C3H4I2O2 (space group No. 14) by r2SCAN+D3(BJ)-ATM → volume 16.4 Å³ per atom [lab value: volume = 16.35 Å³/atom (130 K, diffraction)]
Ir3 Si1 (space group No. 140) by vdW-DF-C09 → DOS within ~0.2 eV of E_F 0.586 states/eV per atom